Relaxed structures from a DFT study of Re on Cd's site in CdTe (F-43m)

They can include metastable forms and reference structures, such as a clean host or a free molecule. Learned potentials proposed many of the starting structures, and made any amorphous part.

A periodic cell (Cd63ReTe64, charge +3, atomic moments summing to 1.6 μB), relaxed in r2SCAN+rVV10:
128
Lattice="-13.0339 0 13.0339 0 13.0339 13.0339 -13.0339 13.0339 0" pbc="T T T"
Cd -6.523 6.531 0.009
Cd -3.32 3.329 0.089
Cd -9.732 9.741 0.085
Cd -3.31 0.097 3.311
Cd -6.536 3.283 3.275
Cd -0.094 3.341 3.333
Cd -9.76 6.507 3.274
Cd -3.28 6.544 3.279
Cd -12.951 9.74 3.303
Cd -6.503 9.765 3.28
Cd -9.72 12.964 3.317
Te -4.884 4.885 4.888
Te -8.146 8.144 4.888
Te -11.413 11.422 4.912
Te -14.642 14.65 4.918
Cd -6.515 0.016 6.517
Cd -9.759 3.282 6.498
Cd -3.274 3.281 6.538
Cd -13.024 6.532 6.511
Cd -6.517 6.518 6.518
Cd -0.008 6.534 6.527
Cd -16.285 9.792 6.535
Cd -9.752 9.764 6.534
Cd -3.28 9.764 6.503
Cd -9.777 16.301 6.544
Cd -13.024 13.038 6.59
Te -8.148 4.885 8.15
Te -11.41 8.151 8.146
Te -8.143 11.417 8.147
Te -17.92 14.657 8.149
Te -14.652 17.924 8.149
Te -4.886 8.144 8.15
Te -14.666 11.403 8.162
Te -11.393 14.676 8.165
Cd -9.72 0.098 9.722
Cd -12.941 3.335 9.709
Cd -0.08 9.741 9.736
Cd -3.31 12.965 9.723
Cd -6.498 3.282 9.761
Cd -9.754 6.544 9.756
Cd -3.273 6.507 9.762
Cd -16.289 6.551 9.779
Cd -19.533 9.792 9.783
Cd -13.022 9.791 9.783
Cd -6.53 9.766 9.758
Cd -16.282 13.049 9.786
Cd -9.78 13.031 9.784
Cd -13.042 16.291 9.786
Cd -6.538 16.301 9.782
Cd -9.782 19.546 9.786
Te -11.419 4.921 11.422
Te -14.67 8.169 11.399
Te -8.143 8.151 11.414
Te -17.907 11.403 11.402
Te -11.405 11.411 11.407
Te -4.906 11.424 11.417
Te -21.152 14.651 11.426
Te -14.659 14.664 11.409
Te -8.16 14.676 11.398
Te -17.92 17.924 11.416
Te -11.397 17.911 11.4
Te -14.647 21.16 11.421
Cd -9.709 3.333 12.945
Cd -6.509 6.532 13.027
Cd -13.034 6.601 13.036
Cd -3.299 9.74 12.954
Cd -16.285 9.791 13.046
Cd -9.782 9.792 13.024
Cd -19.479 13.039 13.043
Cd -13.034 13.039 13.035
Cd -6.586 13.038 13.029
Cd -16.283 16.291 13.027
Cd -9.784 16.291 13.044
Cd -13.033 19.488 13.035
Re -13.03 26.057 13.037
Te -24.603 14.519 14.5
Te -14.522 24.596 14.522
Te -14.648 4.92 14.649
Te -4.913 14.652 14.646
Te -11.418 21.16 14.65
Te -17.923 8.151 14.657
Te -11.397 8.169 14.672
Te -21.158 11.425 14.655
Te -14.661 11.411 14.664
Te -8.158 11.402 14.669
Te -17.905 14.676 14.675
Te -11.408 14.664 14.662
Te -21.19 17.917 14.678
Te -14.669 17.912 14.671
Te -8.146 17.924 14.655
Te -17.899 21.208 14.674
Cd -9.777 6.552 16.29
Cd -13.045 9.791 16.288
Cd -6.532 9.792 16.288
Cd -16.286 13.03 16.288
Cd -9.784 13.048 16.284
Cd -19.526 16.302 16.29
Cd -13.025 16.291 16.285
Cd -16.283 19.546 16.286
Te -14.656 8.15 17.924
Te -17.924 11.416 17.925
Te -11.399 11.402 17.91
Te -21.195 14.69 17.908
Te -14.671 14.675 17.907
Te -8.146 14.656 17.922
Te -24.421 17.92 17.915
Te -17.921 17.938 17.924
Te -11.413 17.924 17.922
Te -21.175 21.189 17.925
Te -14.671 21.209 17.902
Te -17.903 24.437 17.907
Cd -9.779 9.791 19.535
Cd -13.041 13.036 19.482
Cd -16.287 16.301 19.528
Cd -19.55 13.039 19.552
Cd -19.549 19.566 19.553
Te -14.653 11.421 21.16
Te -17.904 14.689 21.198
Te -11.423 14.651 21.154
Te -21.177 17.938 21.183
Te -14.675 17.919 21.192
Te -24.427 21.209 21.204
Te -17.922 21.191 21.18
Te -21.193 24.437 21.196
Te -17.907 17.917 24.428
Te -21.2 21.209 24.431
Te -14.493 14.516 24.607
Te -24.576 24.597 24.581

A periodic cell (Cd63ReTe64, charge +3, atomic moments summing to 1.7 μB), relaxed in r2SCAN+rVV10:
128
Lattice="-13.0339 0 13.0339 0 13.0339 13.0339 -13.0339 13.0339 0" pbc="T T T"
Cd -6.52 6.527 0.005
Cd -3.32 3.329 0.092
Cd -9.725 9.733 0.088
Cd -3.311 0.098 3.313
Cd -6.537 3.281 3.275
Cd -0.093 3.337 3.332
Cd -9.761 6.503 3.273
Cd -3.278 6.545 3.278
Cd -12.946 9.732 3.311
Cd -6.502 9.765 3.279
Cd -9.713 12.959 3.323
Te -4.882 4.886 4.887
Te -8.146 8.145 4.888
Te -11.416 11.428 4.915
Te -14.643 14.653 4.919
Cd -6.515 0.012 6.517
Cd -9.76 3.279 6.496
Cd -3.272 3.279 6.54
Cd -13.028 6.529 6.513
Cd -6.515 6.515 6.52
Cd -0.002 6.53 6.526
Cd -16.286 9.791 6.538
Cd -9.754 9.764 6.534
Cd -3.278 9.763 6.503
Cd -9.778 16.299 6.543
Cd -13.026 13.039 6.59
Te -11.414 8.157 8.148
Te -8.145 11.421 8.148
Te -8.149 4.885 8.152
Te -4.886 8.147 8.151
Te -14.665 11.407 8.163
Te -17.917 14.656 8.153
Te -11.395 14.676 8.165
Te -14.649 17.925 8.15
Cd -9.718 0.099 9.721
Cd -12.939 3.334 9.709
Cd -0.085 9.734 9.729
Cd -3.317 12.958 9.716
Cd -6.495 3.279 9.762
Cd -16.287 6.55 9.78
Cd -9.756 6.544 9.758
Cd -3.271 6.503 9.763
Cd -19.531 9.791 9.782
Cd -13.023 9.792 9.786
Cd -6.531 9.766 9.759
Cd -16.28 13.047 9.789
Cd -9.781 13.031 9.785
Cd -13.041 16.289 9.788
Cd -6.538 16.299 9.783
Cd -9.781 19.541 9.784
Te -11.419 4.925 11.423
Te -14.667 8.171 11.401
Te -8.145 8.155 11.415
Te -17.906 11.407 11.403
Te -11.406 11.417 11.409
Te -4.911 11.429 11.418
Te -21.15 14.653 11.425
Te -14.657 14.665 11.412
Te -8.161 14.676 11.399
Te -17.918 17.924 11.418
Te -11.398 17.913 11.401
Te -14.647 21.16 11.421
Cd -9.709 3.331 12.944
Cd -3.307 9.733 12.949
Re -13.031 0.015 13.036
Cd -6.511 6.528 13.031
Cd -13.033 6.597 13.036
Cd -16.283 9.792 13.045
Cd -9.783 9.792 13.024
Cd -19.479 13.039 13.041
Cd -13.034 13.037 13.035
Cd -6.585 13.039 13.03
Cd -16.281 16.288 13.028
Cd -9.786 16.287 13.043
Cd -13.033 19.488 13.035
Te -24.584 14.522 14.521
Te -14.512 24.592 14.517
Te -14.647 4.925 14.649
Te -4.915 14.654 14.647
Te -11.42 21.16 14.648
Te -17.921 8.157 14.654
Te -11.398 8.172 14.67
Te -21.154 11.429 14.653
Te -14.661 11.416 14.663
Te -8.161 11.407 14.667
Te -17.904 14.676 14.673
Te -11.411 14.663 14.659
Te -21.192 17.92 14.679
Te -14.667 17.913 14.67
Te -8.149 17.924 14.65
Te -17.903 21.207 14.678
Cd -9.778 6.551 16.29
Cd -13.044 9.792 16.285
Cd -6.535 9.791 16.288
Cd -16.284 13.031 16.288
Cd -9.787 13.047 16.282
Cd -19.526 16.299 16.289
Cd -13.026 16.288 16.283
Cd -16.284 19.541 16.288
Te -14.652 8.155 17.923
Te -17.921 11.421 17.923
Te -11.401 11.406 17.907
Te -21.191 14.69 17.911
Te -14.669 14.675 17.907
Te -8.149 14.656 17.918
Te -24.421 17.921 17.914
Te -17.922 17.936 17.925
Te -11.417 17.925 17.919
Te -21.176 21.189 17.926
Te -14.674 21.207 17.907
Te -17.903 24.435 17.906
Cd -9.78 9.791 19.532
Cd -13.039 13.037 19.483
Cd -16.286 16.299 19.528
Cd -19.548 13.041 19.554
Cd -19.55 19.561 19.552
Te -14.65 11.426 21.156
Te -17.905 14.691 21.196
Te -11.422 14.653 21.153
Te -21.176 17.936 21.18
Te -14.677 17.92 21.193
Te -24.424 21.209 21.201
Te -17.924 21.189 21.178
Te -21.195 24.435 21.196
Te -17.906 17.919 24.426
Te -21.196 21.207 24.428
Te -14.514 14.522 24.585
Te -24.585 24.594 24.588

A periodic cell (Cd63ReTe64, charge +1), relaxed in r2SCAN+rVV10:
128
Lattice="-13.0339 0 13.0339 0 13.0339 13.0339 -13.0339 13.0339 0" pbc="T T T"
Re 0 0.003 0
Cd -3.239 3.242 0.029
Cd -9.787 9.794 0.03
Cd -3.245 0.032 3.243
Cd -0.033 3.244 3.239
Cd -13.005 9.793 3.248
Cd -9.791 13.012 3.243
Cd -6.526 3.267 3.262
Cd -9.772 6.515 3.262
Cd -3.267 6.526 3.264
Cd -6.511 9.775 3.265
Te -4.89 4.888 4.885
Te -8.148 8.149 4.884
Te -11.409 11.415 4.897
Te -14.659 14.66 4.896
Cd -9.771 3.267 6.508
Cd -3.266 3.268 6.523
Cd -6.518 6.52 6.516
Cd -16.291 9.779 6.52
Cd -9.77 9.774 6.521
Cd -3.263 9.77 6.514
Cd -13.034 13.039 6.541
Cd -9.776 16.294 6.518
Te -8.147 4.887 8.144
Te -11.411 8.149 8.144
Te -4.886 8.146 8.148
Te -14.667 11.406 8.15
Te -8.146 11.414 8.145
Te -17.923 14.66 8.146
Te -14.656 17.923 8.145
Te -11.402 14.67 8.151
Cd -9.788 0.033 9.789
Cd -13.002 3.243 9.794
Cd -6.51 3.269 9.77
Cd -16.289 6.517 9.779
Cd -9.768 6.527 9.767
Cd -3.261 6.513 9.772
Cd -19.548 9.779 9.778
Cd -13.033 9.781 9.776
Cd -6.522 9.773 9.769
Cd -0.024 9.791 9.787
Cd -16.289 13.04 9.779
Cd -9.78 13.034 9.778
Cd -3.242 13.004 9.791
Cd -13.036 16.292 9.78
Cd -6.515 16.29 9.778
Cd -9.775 19.55 9.777
Te -11.409 4.901 11.409
Te -8.145 8.148 11.41
Te -14.667 8.153 11.401
Te -17.916 11.405 11.403
Te -11.408 11.408 11.404
Te -4.898 11.412 11.41
Te -21.171 14.661 11.41
Te -14.661 14.664 11.407
Te -8.152 14.668 11.4
Te -17.921 17.924 11.412
Te -11.401 17.919 11.403
Te -14.655 21.175 11.409
Cd -9.795 3.244 13.003
Cd -13.034 6.546 13.033
Cd -16.29 9.781 13.036
Cd -9.78 9.781 13.03
Cd -3.246 9.791 13.004
Cd -19.527 13.039 13.035
Cd -13.034 13.036 13.033
Cd -6.542 13.038 13.033
Cd -16.288 16.292 13.033
Cd -9.78 16.29 13.037
Cd -13.033 19.532 13.034
Cd -19.553 19.552 13.04
Te -24.574 14.527 14.528
Te -14.528 24.57 14.528
Te -14.658 4.901 14.657
Te -17.923 8.149 14.657
Te -11.402 8.153 14.666
Te -21.17 11.415 14.659
Te -14.661 11.408 14.662
Te -8.152 11.404 14.664
Te -17.916 14.669 14.668
Te -11.407 14.662 14.662
Te -4.897 14.66 14.658
Te -21.204 17.898 14.656
Te -14.664 17.919 14.667
Te -8.148 17.925 14.656
Te -17.901 21.203 14.658
Te -11.411 21.176 14.658
Cd -9.779 6.518 16.289
Cd -13.037 9.78 16.29
Cd -6.52 9.779 16.289
Cd -16.289 13.033 16.29
Cd -9.78 13.037 16.289
Cd -19.549 16.294 16.292
Cd -13.032 16.29 16.289
Cd -16.289 19.552 16.29
Te -14.658 8.146 17.922
Te -17.92 11.412 17.925
Te -11.402 11.402 17.918
Te -21.2 14.658 17.901
Te -14.666 14.668 17.917
Te -8.147 14.659 17.92
Te -24.446 17.897 17.895
Te -17.917 17.923 17.923
Te -11.412 17.925 17.921
Te -21.179 21.177 17.92
Te -14.657 21.203 17.902
Te -17.899 24.444 17.898
Cd -9.776 9.777 19.547
Cd -13.034 13.037 19.527
Cd -6.517 13.03 19.55
Cd -26.061 19.55 19.548
Cd -19.549 13.042 19.551
Cd -16.289 16.291 19.552
Cd -19.549 19.551 19.55
Cd -13.04 19.551 19.553
Te -14.655 11.411 21.171
Te -17.897 14.656 21.204
Te -11.409 14.66 21.17
Te -21.176 17.922 21.181
Te -14.655 17.898 21.205
Te -24.442 21.201 21.2
Te -17.921 21.178 21.182
Te -21.202 24.444 21.202
Te -17.897 17.898 24.446
Te -21.201 21.203 24.445
Te -14.528 14.525 24.571
Te -24.572 24.572 24.573
Cd -19.549 19.551 26.062

A periodic cell (Cd63ReTe64, charge -1, atomic moments summing to 1.4 μB), relaxed in r2SCAN+rVV10 with forces of up to 0.13 eV/Å left:
128
Lattice="-13.0339 0 13.0339 0 13.0339 13.0339 -13.0339 13.0339 0" pbc="T T T"
Cd -3.256 6.509 3.253
Te -4.887 4.879 4.886
Te -8.144 8.142 4.888
Te -11.4 11.4 4.875
Te -14.653 14.661 4.859
Cd -6.517 6.511 6.516
Cd -9.779 9.78 6.509
Cd -13.03 13.036 6.492
Cd -16.286 16.27 6.498
Te -8.147 4.879 8.146
Te -11.404 8.143 8.143
Te -4.889 8.141 8.143
Te -14.659 11.411 8.139
Te -8.143 11.401 8.145
Te -17.927 14.658 8.143
Te -11.402 14.661 8.139
Te -14.664 17.911 8.134
Cd -9.778 6.509 9.778
Cd -3.265 6.501 9.768
Cd -13.037 9.775 9.769
Cd -6.506 9.781 9.781
Cd -16.297 13.03 9.772
Cd -9.771 13.035 9.771
Cd -19.573 16.269 9.784
Cd -13.032 16.291 9.77
Cd -13.016 22.832 9.816
Te -11.405 4.881 11.403
Te -14.664 8.147 11.405
Te -8.143 8.144 11.403
Te -17.93 11.411 11.409
Te -11.403 11.402 11.402
Te -4.87 11.4 11.401
Te -21.214 14.659 11.416
Te -14.665 14.66 11.402
Te -8.138 14.66 11.403
Te -17.934 17.91 11.403
Te -11.403 17.915 11.403
Te -14.673 21.157 11.393
Re -13.026 0.075 13.018
Cd -13.035 6.504 13.034
Cd -16.301 9.774 13.032
Cd -9.769 9.775 13.036
Cd -19.578 13.035 13.039
Cd -13.035 13.031 13.034
Cd -6.49 13.035 13.028
Cd -16.298 16.29 13.036
Cd -9.769 16.29 13.032
Cd -19.546 19.554 13.043
Cd -13.032 19.558 13.034
Cd -9.826 22.84 13.015
Cd -22.857 16.266 13.083
Cd -16.235 22.843 13.054
Te -14.474 24.537 14.483
Te -24.533 14.552 14.593
Te -14.665 4.881 14.663
Te -17.926 8.143 14.664
Te -11.405 8.147 14.663
Te -21.199 11.402 14.667
Te -14.667 11.402 14.664
Te -8.138 11.411 14.658
Te -17.931 14.661 14.665
Te -11.402 14.659 14.664
Te -4.854 14.658 14.65
Te -21.189 17.921 14.666
Te -14.664 17.915 14.664
Te -8.133 17.91 14.663
Te -17.905 21.197 14.656
Te -11.394 21.16 14.675
Cd -13.052 22.839 16.245
Cd -16.187 26.021 16.191
Cd -19.562 9.783 16.284
Cd -13.033 9.775 16.298
Cd -16.299 13.034 16.296
Cd -9.771 13.03 16.296
Cd -22.834 13.069 16.272
Cd -26.024 16.279 16.259
Cd -19.554 16.298 16.299
Cd -13.035 16.289 16.297
Cd -6.494 16.269 16.281
Cd -9.768 19.536 16.297
Cd -22.8 19.564 16.302
Cd -16.292 19.557 16.291
Cd -19.532 22.824 16.294
Te -14.666 8.143 17.923
Te -17.927 11.401 17.922
Te -11.408 11.41 17.928
Te -21.179 14.667 17.924
Te -14.666 14.659 17.928
Te -8.139 14.659 17.923
Te -24.43 17.926 17.919
Te -17.923 17.932 17.923
Te -11.404 17.911 17.932
Te -21.174 21.206 17.926
Te -14.659 21.194 17.909
Te -17.885 24.472 17.886
Cd -13.042 19.553 19.546
Cd -16.296 22.824 19.534
Cd -16.289 9.78 19.556
Cd -19.551 13.04 19.551
Cd -13.039 13.034 19.575
Cd -22.802 16.299 19.551
Cd -16.299 16.297 19.552
Cd -9.781 16.271 19.566
Cd -26.06 19.555 19.554
Cd -19.551 19.565 19.552
Cd -22.807 22.824 19.568
Cd -19.552 26.049 19.551
Te -14.668 11.397 21.19
Te -17.923 14.666 21.178
Te -11.416 14.662 21.205
Te -21.178 17.931 21.18
Te -14.67 17.923 21.186
Te -24.44 21.191 21.191
Te -17.928 21.207 21.177
Te -21.218 24.472 21.219
Cd -16.27 13.063 22.827
Cd -19.547 16.298 22.804
Cd -13.08 16.271 22.847
Cd -22.809 19.558 22.811
Cd -16.303 19.564 22.801
Cd -19.571 22.824 22.809
Cd -22.915 26.023 22.909
Te -17.917 17.925 24.434
Te -21.196 21.197 24.444
Te -14.59 14.555 24.517
Te -24.617 24.516 24.608
Cd -16.253 16.273 26.02
Cd -19.557 19.556 26.057

A periodic cell (Cd63ReTe64, atomic moments summing to 0.7 μB), relaxed in r2SCAN+rVV10:
128
Lattice="-13.0339 0 13.0339 0 13.0339 13.0339 -13.0339 13.0339 0" pbc="T T T"
Cd -3.199 0.007 3.198
Cd -3.243 6.479 3.237
Cd -13.036 9.855 3.205
Cd -13.004 16.243 3.243
Cd -6.508 9.756 3.256
Cd -9.724 13.011 3.311
Te -4.887 4.877 4.885
Te -8.146 8.136 4.888
Te -11.398 11.401 4.906
Te -14.657 14.657 4.895
Cd -6.52 6.506 6.514
Cd -16.289 9.789 6.507
Cd -9.778 9.757 6.527
Cd -3.264 9.754 6.498
Cd -13.028 13.037 6.528
Cd -6.517 13.03 6.517
Cd -16.29 16.295 6.52
Te -8.149 4.877 8.147
Te -4.892 8.136 8.142
Te -8.15 11.398 8.144
Te -17.921 14.656 8.148
Te -14.659 17.929 8.146
Te -11.406 8.124 8.157
Te -14.659 11.401 8.153
Te -11.402 14.671 8.153
Cd -3.307 13.011 9.721
Cd -9.835 0.002 9.831
Cd -9.795 6.48 9.791
Cd -3.256 6.526 9.781
Cd -19.56 9.787 9.778
Cd -13.034 9.768 9.778
Cd -6.534 9.756 9.77
Cd -16.29 13.035 9.78
Cd -9.777 13.033 9.775
Cd -19.551 16.292 9.779
Cd -13.035 16.303 9.781
Te -11.418 4.834 11.419
Te -14.658 8.131 11.409
Te -8.16 8.124 11.404
Te -17.916 11.4 11.409
Te -11.404 11.398 11.404
Te -4.908 11.399 11.391
Te -21.175 14.654 11.41
Te -14.661 14.664 11.409
Te -8.152 14.67 11.399
Te -17.924 17.926 11.41
Te -11.407 17.935 11.406
Te -14.663 21.2 11.404
Re -13.032 0.136 13.033
Cd -13.034 6.492 13.033
Cd -16.289 9.767 13.034
Cd -9.779 9.768 13.033
Cd -22.864 9.854 13.031
Cd -3.205 9.86 13.031
Cd -19.542 13.035 13.041
Cd -13.035 13.032 13.033
Cd -6.528 13.035 13.023
Cd -3.233 16.233 13.005
Cd -16.288 16.302 13.035
Cd -9.782 16.302 13.03
Cd -19.543 19.566 13.047
Cd -13.036 19.576 13.032
Cd -22.831 16.236 13.062
Te -14.488 24.617 14.493
Te -14.648 4.833 14.649
Te -24.473 14.492 14.634
Te -17.888 21.227 14.641
Te -17.911 8.125 14.661
Te -11.408 8.131 14.658
Te -21.163 11.4 14.671
Te -14.662 11.397 14.663
Te -8.152 11.401 14.657
Te -17.914 14.667 14.666
Te -11.407 14.665 14.658
Te -4.894 14.655 14.654
Te -21.193 17.907 14.659
Te -14.662 17.934 14.66
Te -8.146 17.925 14.656
Te -11.407 21.199 14.661
Cd -13.034 9.768 16.288
Cd -6.505 9.792 16.287
Cd -16.292 13.032 16.291
Cd -9.78 13.037 16.286
Cd -19.536 16.31 16.292
Cd -13.036 16.302 16.284
Cd -6.519 16.293 16.285
Cd -22.802 19.558 16.296
Cd -16.283 19.585 16.281
Cd -9.783 19.56 16.282
Te -14.663 8.124 17.906
Te -17.924 11.398 17.918
Te -11.408 11.4 17.913
Te -21.163 14.691 17.938
Te -14.666 14.668 17.913
Te -8.146 14.657 17.918
Te -24.439 17.912 17.911
Te -11.41 17.926 17.918
Te -17.912 17.952 17.913
Te -21.177 21.198 17.921
Te -14.645 21.224 17.89
Te -17.887 24.465 17.89
Cd -13.041 13.035 19.538
Cd -16.291 16.31 19.536
Cd -9.779 16.294 19.544
Cd -19.55 19.57 19.55
Cd -13.048 19.562 19.54
Cd -19.551 26.062 19.549
Cd -9.777 9.79 19.559
Cd -22.807 16.311 19.566
Cd -26.056 19.567 19.56
Te -14.673 11.397 21.155
Te -17.935 14.69 21.164
Te -11.408 14.653 21.17
Te -14.658 17.907 21.194
Te -21.185 17.952 21.189
Te -24.455 21.227 21.212
Te -17.92 21.195 21.18
Te -21.209 24.463 21.211
Cd -13.057 16.238 22.824
Cd -19.561 16.311 22.81
Cd -22.818 19.584 22.819
Cd -16.296 19.555 22.804
Cd -13.035 9.857 22.86
Te -17.903 17.906 24.444
Te -14.625 14.496 24.466
Te -21.21 21.224 24.458
Te -24.608 24.615 24.61
Cd -19.558 19.561 26.052

A periodic cell (Cd63ReTe64, charge +2, atomic moments summing to 0.8 μB), relaxed in r2SCAN+rVV10:
128
Lattice="-13.0339 0 13.0339 0 13.0339 13.0339 -13.0339 13.0339 0" pbc="T T T"
Cd -3.259 3.273 0.051
Cd -9.769 9.774 0.051
Cd -3.265 0.063 3.272
Cd -6.528 3.279 3.272
Cd -0.067 3.309 3.301
Cd -9.767 6.512 3.267
Cd -3.272 6.54 3.272
Cd -12.969 9.757 3.286
Cd -6.512 9.772 3.271
Cd -9.767 12.996 3.274
Te -4.882 4.893 4.889
Te -8.15 8.151 4.888
Te -11.413 11.422 4.907
Te -14.647 14.658 4.909
Cd -6.516 0.006 6.517
Cd -9.766 3.274 6.501
Cd -3.266 3.275 6.531
Cd -13.035 6.528 6.513
Cd -6.517 6.521 6.517
Cd -16.293 9.79 6.528
Cd -9.762 9.773 6.528
Cd -3.273 9.769 6.508
Cd -9.773 16.296 6.532
Cd -13.029 13.039 6.568
Te -8.152 4.892 8.145
Te -11.412 8.154 8.145
Te -8.142 11.418 8.146
Te -17.92 14.661 8.148
Te -14.653 17.928 8.147
Te -4.886 8.149 8.15
Te -14.667 11.406 8.156
Te -11.396 14.674 8.158
Cd -12.963 3.307 9.734
Cd -9.766 0.063 9.761
Cd -6.506 3.278 9.762
Cd -16.296 6.538 9.783
Cd -9.762 6.539 9.762
Cd -3.266 6.511 9.767
Cd -19.545 9.786 9.781
Cd -13.027 9.787 9.782
Cd -6.522 9.773 9.766
Cd -0.062 9.758 9.751
Cd -16.288 13.044 9.783
Cd -9.775 13.035 9.783
Cd -3.263 12.992 9.763
Cd -13.039 16.292 9.783
Cd -6.523 16.301 9.781
Cd -9.774 19.55 9.786
Te -11.414 4.915 11.413
Te -14.669 8.163 11.402
Te -8.143 8.154 11.411
Te -17.916 11.407 11.402
Te -11.404 11.412 11.406
Te -4.896 11.423 11.413
Te -21.169 14.663 11.413
Te -14.662 14.667 11.408
Te -8.148 14.673 11.401
Te -17.921 17.927 11.412
Te -11.398 17.919 11.401
Te -14.651 21.169 11.415
Re -13.032 0.012 13.035
Cd -9.773 3.274 12.984
Cd -19.548 6.522 13.033
Cd -6.518 6.522 13.035
Cd -13.033 6.571 13.034
Cd -16.29 9.788 13.04
Cd -9.777 9.788 13.028
Cd -3.264 9.773 12.984
Cd -19.515 13.041 13.033
Cd -13.034 13.037 13.034
Cd -6.552 13.041 13.036
Cd -16.291 16.291 13.03
Cd -9.778 16.291 13.038
Cd -13.034 19.511 13.034
Te -24.58 14.529 14.523
Te -14.523 24.588 14.517
Te -14.653 4.916 14.656
Te -17.924 8.155 14.658
Te -11.399 8.164 14.667
Te -21.171 11.424 14.657
Te -14.664 11.413 14.663
Te -8.151 11.407 14.666
Te -17.919 14.673 14.668
Te -11.406 14.666 14.66
Te -4.897 14.663 14.656
Te -21.203 17.906 14.661
Te -14.668 17.918 14.667
Te -8.146 17.927 14.655
Te -17.902 21.207 14.659
Te -11.417 21.17 14.653
Cd -9.771 6.539 16.285
Cd -13.041 9.787 16.287
Cd -6.522 9.786 16.288
Cd -16.293 13.035 16.288
Cd -9.781 13.044 16.285
Cd -19.544 16.3 16.29
Cd -13.03 16.291 16.286
Cd -16.292 19.549 16.284
Te -14.656 8.154 17.925
Te -17.925 11.417 17.924
Te -11.401 11.405 17.913
Te -21.198 14.672 17.904
Te -14.671 14.673 17.913
Te -8.146 14.661 17.919
Te -24.425 17.918 17.909
Te -17.925 17.934 17.922
Te -11.415 17.928 17.921
Te -21.175 21.19 17.924
Te -14.672 21.209 17.901
Te -17.899 24.446 17.899
Cd -9.774 9.791 19.541
Cd -13.038 13.037 19.502
Cd -16.294 16.296 19.538
Cd -13.031 6.531 19.557
Cd -19.548 13.046 19.554
Cd -19.55 19.561 19.552
Te -14.653 11.419 21.162
Te -17.898 14.674 21.205
Te -11.417 14.658 21.158
Te -21.175 17.934 21.182
Te -14.675 17.917 21.196
Te -24.426 21.211 21.204
Te -17.925 21.189 21.179
Te -21.2 24.446 21.203
Te -17.897 17.906 24.443
Te -21.198 21.209 24.444
Te -14.518 14.53 24.58
Te -24.575 24.589 24.586

A periodic cell (Cd26ReTe27, charge +3, net moment 2 μB), relaxed in HSE06:
54
Lattice="9.7754 0 -9.7754 0 9.7754 -9.7754 9.7754 9.7754 0" pbc="T T T"
Te 11.221 11.239 -18.107
Te 18.048 18.059 -18.047
Te 14.672 14.665 -17.902
Te 14.665 11.435 -14.66
Te 17.904 14.664 -14.672
Te 14.664 17.911 -14.664
Te 11.398 8.154 -14.641
Te 8.166 11.382 -14.635
Te 11.427 14.668 -14.65
Cd 6.528 6.535 -13.022
Cd 9.779 9.769 -12.985
Cd 13.012 13.02 -13.005
Te 11.391 4.911 -11.392
Te 8.141 8.135 -11.408
Te 14.645 8.155 -11.396
Te 4.914 11.384 -11.385
Te 11.402 11.392 -11.402
Te 8.161 14.633 -11.39
Te 14.655 14.664 -11.419
Te 11.284 18.061 -11.275
Te 18.096 11.252 -11.227
Cd 9.775 6.572 -9.775
Cd 6.563 9.77 -9.772
Cd 12.987 9.769 -9.777
Cd 9.774 12.988 -9.775
Re 9.771 19.508 -9.78
Cd 6.44 3.34 -9.664
Cd 3.309 6.471 -9.675
Te 8.158 4.911 -8.16
Te 4.906 8.156 -8.153
Te 14.634 11.382 -8.167
Te 11.386 14.633 -8.163
Te 11.405 8.136 -8.143
Te 8.147 11.391 -8.148
Cd 9.77 9.767 -6.561
Cd 6.456 0.113 -6.455
Cd 3.263 3.272 -6.512
Cd 0.099 6.471 -6.463
Cd 6.498 6.51 -6.499
Cd 13.024 6.539 -6.527
Cd 6.543 13.02 -6.541
Cd 9.659 3.357 -6.423
Cd 3.328 9.689 -6.444
Te 4.886 4.869 -4.889
Te 8.152 8.151 -4.907
Te 11.384 11.381 -4.918
Cd 3.324 0.114 -3.323
Cd 0.115 3.345 -3.341
Cd 6.511 3.272 -3.264
Cd 3.281 6.51 -3.272
Cd 9.683 6.473 -3.304
Cd 6.457 9.692 -3.319
Cd 3.341 3.347 -0.111
Cd 6.471 6.472 -0.093

A periodic cell (Cd26ReTe27, charge +2, net moment 1 μB), relaxed in HSE06 with forces of up to 0.13 eV/Å left:
54
Lattice="9.7754 0 -9.7754 0 9.7754 -9.7754 9.7754 9.7754 0" pbc="T T T"
Te 11.241 11.247 -18.089
Te 18.037 18.058 -18.059
Te 14.661 14.656 -17.926
Te 14.664 11.413 -14.661
Te 11.423 14.666 -14.65
Te 17.906 14.662 -14.672
Te 14.664 17.929 -14.664
Te 11.4 8.153 -14.645
Te 8.164 11.388 -14.64
Cd 6.515 6.532 -13.023
Cd 9.779 9.772 -12.995
Cd 13.028 13.023 -13.008
Te 11.396 4.909 -11.395
Te 8.139 8.137 -11.406
Te 14.653 8.154 -11.397
Te 4.904 11.392 -11.394
Te 11.405 11.392 -11.399
Te 8.16 14.641 -11.394
Te 14.664 14.656 -11.396
Te 11.296 18.061 -11.264
Te 18.081 11.254 -11.241
Cd 9.775 6.56 -9.774
Cd 6.542 9.774 -9.776
Cd 13.008 9.774 -9.771
Cd 9.774 13.001 -9.774
Re 9.772 19.511 -9.778
Cd 6.505 3.281 -9.709
Cd 3.274 6.505 -9.714
Te 8.154 4.908 -8.154
Te 4.898 8.153 -8.151
Te 8.143 11.392 -8.151
Te 14.645 11.392 -8.157
Te 11.388 14.64 -8.159
Te 11.408 8.137 -8.144
Cd 9.771 9.771 -6.552
Cd 6.5 0.076 -6.495
Cd 3.258 3.271 -6.511
Cd 9.695 3.322 -6.461
Cd 0.07 6.497 -6.487
Cd 6.502 6.516 -6.504
Cd 13.036 6.535 -6.526
Cd 3.274 9.732 -6.496
Cd 6.526 13.023 -6.537
Te 4.886 4.873 -4.889
Te 8.151 8.151 -4.903
Te 11.385 11.386 -4.913
Cd 3.279 0.076 -3.281
Cd 0.084 3.316 -3.307
Cd 6.517 3.271 -3.263
Cd 3.278 6.517 -3.267
Cd 9.712 6.501 -3.28
Cd 6.506 9.732 -3.273
Cd 3.274 3.284 -0.064
Cd 6.504 6.504 -0.056
